At the PBEsol level, Hg6ZnSeTe6 [R3m] (+2% uniaxial strain along [0001], other dimensions held) shows a mean distance to the nearest neighbour of 2.777 Å, a shortest distance from Zn to its first shell of neighbours of 2.657 Å and a longest distance from Zn to its first shell of neighbours of 2.680 Å.

At the PET-OMat-S (machine-learned potential) level, MnFe3 [C2/m] (+2% biaxial strain in the (001) plane) shows a volume of 11.2 Å³ per atom.

According to revPBE+D3, α-copper indium diselenide (-3% uniaxial strain along [001]) has an energy relative to the unstrained cell of 2.170 meV/atom and a uniaxial stress, positive in tension of -0.880 GPa.

According to r²SCAN, CrSi2-type HfSn2 (+2.4% biaxial strain in the (0001) plane) has a strain normal to the (0001) plane of -0.735 %.

At the rigid-ion Morse (force field) level, geikielite (magnesium titanate) [R-3] (-1% biaxial strain in the (0001) plane) shows a volume of 10.4 Å³ per atom. In experiments on unstrained MgTiO3 (R-3), the volume is 10.25 Å³/atom (diffraction).

According to PET-MAD-S 1.6 (machine-learned potential), ordered In0.4Ga0.6As [R3m] has a volume of 25.1 Å³ per atom.

At the PBEsol level, alpha-cristobalite germanium dioxide [P41212] shows a density of 3.899 g/cm³, a mean distance to the nearest neighbour of 1.753 Å, a lattice constant a of 4.981 Å, a lattice constant c of 7.185 Å and a mean distance from the Ge site to its 4 nearest neighbours of 1.754 Å. Experimentally, it has a = 4.99, c = 7.06 Å (α-cristobalite type). Experimentally, GeO2 (α) has a density of 6.239 g/cm³.

At the PBE level, CoRu3Si4 [Pm] (at 4 GPa) shows a magnetic moment of 0.06 μB per atom.

According to GFN1-xTB (tight binding), In4AsN3 [P-43m] (+1.5% uniaxial strain along [111]) (remark: without LO-TO splitting) has a highest zone-center phonon of 413 cm⁻¹.

At the AM05 level, ordered Ge0.125Si0.875 [Pmm2] (remark: without LO-TO splitting) shows a highest zone-center phonon of 501 cm⁻¹.

At the PBEsol level, NiZn4 [I4/mmm] shows a lowest optical phonon at the zone centre (negative if imaginary) of 73.01 cm⁻¹.

According to PBE, Co3Pd [P-6m2] (on the lattice of Co3Cu) has a Drude plasma energy (along c) of 5.308 eV, a resistivity times mean free path, ρλ (mean over directions) of 6.881 10⁻¹⁶ Ω m², a resistivity times mean free path, ρλ (in the basal plane) of 6.069 10⁻¹⁶ Ω m² and a resistivity times mean free path, ρλ (along c) of 9.392 10⁻¹⁶ Ω m².